- tetragonal C$_{3}$Si (space group P$\bar{4}$m2, No. 115): HSE06@PBE calculated energy gap 2.37 eV
- AlTiNbO6 (space group P42nm), +3% uniaxial strain along [110]: PBEsol calculated energy gap 1.94 eV
- InGaSeTe, sheet: HSE06 calculated energy gap 1.15 eV
- β-tin nitride, uniaxial strain ∥ [0001]: -3%: PBEsol (remark: doubtful: the gap is so narrow that the bands may be crossed or inverted) calculated energy gap 0.10 eV [experimental value: unstrained Sn3N4 (γ, spinel, Fd-3m): band gap = 1.55 eV]
- trigonal BaMg$_{2}$Bi$_{2}$ (space group P$\bar{3}$m1, No. 164): GW (G0W0@PBE) calculated energy gap 1.06 eV
- tetragonal ordered In$_{0.8}$Al$_{0.2}$P$_{0.2}$As$_{0.8}$ (space group I4mm, No. 107): rSCAN calculated energy gap 0.00 eV
- FeSbS4 (space group P-6m2): PBE+D3(BJ) calculated energy gap 0.00 eV
- beta-silicon nitride, uniaxial strain ∥ [0001]: +1%: PBE calculated energy gap 4.03 eV [experimental value: unstrained Si3N4 (amorphous): band gap = 5.0 eV (stoichiometric)]
- tetragonal titanium dioxide (space group P4$_{1}$2$_{1}$2, No. 92), under 4.5 GPa: PBE0 calculated energy gap 5.87 eV [experimental value: TiO2 (anatase, I41/amd) at ambient pressure: band gap = 3.21 eV]
- trigonal Cu$_{2}$ScGaO$_{4}$ (space group P$\bar{3}$m1, No. 164): RPBE calculated energy gap 0.78 eV
- Co3Ge2 (space group P-6m2), +0.75% uniaxial strain along [0001]: LDA calculated energy gap 0.00 eV
- monoclinic AgH$_{4}$SbO$_{4}$ (space group P2/m, No. 10): LAK calculated energy gap 1.09 eV
- rhombohedral CaMgS$_{2}$ (space group R$\bar{3}$m, No. 166): PBE calculated energy gap 2.78 eV
- orthorhombic Hf$_{3}$Ti$_{2}$NbN$_{6}$ (space group Amm2, No. 38), uniaxial strain ∥ [100]: +3%: PBEsol calculated energy gap 0.00 eV
- WRuIr2O8 (space group Pmmm), -4.5% biaxial strain in the (001) plane: LAK calculated energy gap 0.00 eV
- cubic cesium hexachlororhenate (space group Fm$\bar{3}$m, No. 225): r2SCAN calculated energy gap 1.89 eV
- hexagonal YAgO$_{2}$ (space group P6$_{3}$/mmc, No. 194), (0001)-plane biaxial strain: +1.2%: PBEsol calculated energy gap 2.48 eV
- CaPbTi2O6 (space group P4/mmm): PBE0 calculated energy gap 3.41 eV
- rhombohedral ScGaAlInO$_{6}$ (space group R3, No. 146), uniaxial strain ∥ [0001]: +1.5%: HSE06 calculated energy gap 5.02 eV
- monoclinic InSc$_{3}$O$_{6}$ (space group Cm, No. 8): PBEsol calculated energy gap 3.50 eV
- TiSnS4 (space group I-4), +3% uniaxial strain along [001]: HSE03 calculated energy gap 1.61 eV
- hexagonal Pd$_{2}$Ge (space group P6$_{3}$/mmc, No. 194), under 5 GPa: WC calculated energy gap 0.00 eV
- rhombohedral ordered In$_{0.25}$Ga$_{0.75}$Sb (space group R3m, No. 160), under 2 GPa: vdW-DF-C09 calculated energy gap 0.00 eV [experimental value: In0.25Ga0.75Sb (alloy, F-43m) at ambient pressure: band gap = 0.5 eV (polycrystal, 300 K, electrical and optical)]
- orthorhombic ordered CsTlBr$_{1.5}$Cl$_{1.5}$ (space group Fmm2, No. 42), uniaxial strain ∥ [010]: -1.6%: r2SCAN calculated energy gap 0.73 eV
- monoclinic ordered Sc$_{0.5}$In$_{0.25}$Ga$_{0.25}$N (space group P2$_{1}$/m, No. 11): PBE0 calculated energy gap 3.32 eV
- trigonal CaMg$_{2}$Sb$_{2}$ (space group P$\bar{3}$m1, No. 164): GW (G0W0@PBE) calculated energy gap 1.46 eV
- tetragonal MgLaLuO$_{4}$ (space group I4mm, No. 107): PBE calculated energy gap 2.96 eV
- tetragonal LiSbHf$_{2}$O$_{6}$ (space group I$\bar{4}$2m, No. 121), under 8 GPa: HSE06@PBE calculated energy gap 2.71 eV
- rhombohedral ordered GaTe$_{0.5}$Se$_{0.5}$ (space group R3m, No. 160), (0001)-plane biaxial strain: -0.75%: HSE06@PBE calculated energy gap 0.95 eV [experimental value: GaTe0.5Se0.5 (alloy, monoclinic, C2/m): band gap = 1.8 eV (nanostructure, photoluminescence)]
- monoclinic AuAgSn$_{3}$ (space group C2, No. 5): r2SCAN calculated energy gap 0.00 eV
- Li2IBr (space group P4/mmm): r2SCAN calculated energy gap 5.23 eV
- cubic perovskite cesium cadmium fluoride (space group Pm$\bar{3}$m, No. 221), uniaxial strain ∥ [001]: +3.6%: PBEsol+D3(BJ) calculated energy gap 3.08 eV